Simulation summary

rVV10 predicts that Sn3Cl2Br4 (P-3m1) has a calculated lowest direct band-gap energy E_dir of 1.981 eV.
r²SCAN gives TaSiNi12Ga2 (I4/mmm) a calculated band-gap energy of 0.00 eV.
r²SCAN gives Ca2TaPt4Si3 (P-4m2) a near-Fermi-level density of states (DOS, window half-width ≈ 0.2 eV) of 0.654 states/eV per atom.
r2SCAN+D4 gives C4H8N10O8 (P-1) (remark: doubtful) a reciprocal of the direction-averaged inverse hole effective mass of 6.840 mₑ.
PBEsol predicts that CoNi7 (Fm-3m) ((001) plane strained biaxially by -1.5%, remaining dimensions unchanged) has a reflectance R at λ = 589 nm of 68.89 %, a 589 nm refractive index of 2.438, an absorption index k at 589 nm of 4.418, a 193 nm refractive index of 1.224 and an absorption index k at 193 nm of 2.232.
optB86b-vdW gives Ba3Sr3SnPb2Ge3 (C2) a near-Fermi-level density of states (DOS, window half-width ≈ 0.4 eV) of 0.448 states/eV per atom.
r²SCAN predicts that Ti3InO (Cmcm) (at 6 GPa) has a near-Fermi-level density of states (DOS, window half-width ≈ 0.2 eV) of 0.539 states/eV per atom.
PBEsol predicts that Y2NiIn (P2_1/m) has a ΔEf of -0.43 eV per atom.
Experiment gives C6H4BCl3N2Se (C2/m) at ambient pressure a volume of 14.43 Å³/atom (296 K, diffraction). rVV10 gives C6H4BCl3N2Se (C2/m) (at 3 GPa) a volume per atom of 12.3 Å^3/atom.
vdW-DF-C09 gives Y6Te2S (C2/m) (remark: doubtful: the cell's symmetry or starting geometry may have kept it from a lower structure) a near-Fermi-level density of states (DOS, window half-width ≈ 0.2 eV) of 1.205 states/eV per atom.
HSE06 predicts that LiAgAlInS4 (I-4) has a bulk modulus K of 51 GPa.
PBEsol gives Mn2Fe4SiGe (P4/mmm) a D_calc of 8.352 g/cc, a mean NN distance of 2.399 Å, a cell parameter a of 3.929 Å, a cell parameter along the c axis of 5.590 Å and an avg. NN distance at the Fe site (14 neighbors) of 2.571 Å.